{"formula": "Cs3Rb2CuSbP", "sg": "R3m, No. 160", "xc": "r²SCAN", "ΔHf [eV/atom]": -0.43}
{"formula": "VZrPtS6", "sg": "P3m1, No. 156", "xc": "rev-vdW-DF2", "ρ_calc [g/cm³]": 5.048, "average nearest-neighbor distance [Å]": 2.449, "a-axis lattice constant [Å]": 3.515, "lattice constant c [Å]": 16.28, "avg. NN distance at the V site (6 neighbors) [Å]": 2.420}
{"formula": "Mn2RuZnC", "sg": "P4/mmm", "xc": "SCAN", "remark": "not the ground state; doubtful", "ΔHf [eV/atom]": -0.08}
{"formula": "SrCu2O3", "sg": "Cmmm, No. 65", "case": "+1.5% [001] uniaxial strain", "xc": "r²SCAN", "calculated band gap [eV]": 0.00}
{"formula": "titanium(II) selenide", "sg": "Pnma, No. 62", "xc": "r²SCAN", "cell volume per atom [Å3/atom]": 17.6, "measured": "volume 17.56 Å³/atom (diffraction)"}
{"formula": "barium hafnium sulfide", "sg": "R-3, No. 148", "xc": "HSE12", "calculated Eg^dir [eV]": 3.893, "median of the optical transition energies [eV]": 7.072}
{"formula": "Sr4OSe3", "sg": "P4/mmm, No. 123", "xc": "PBEsol", "directionally averaged hole effective mass (harmonic mean) [mₑ]": 0.452}
{"formula": "tetragonal copper cadmium germanium selenide", "case": "-3% (100) biaxial strain", "xc": "PBEsol", "cell volume per atom [Å3/atom]": 22.2}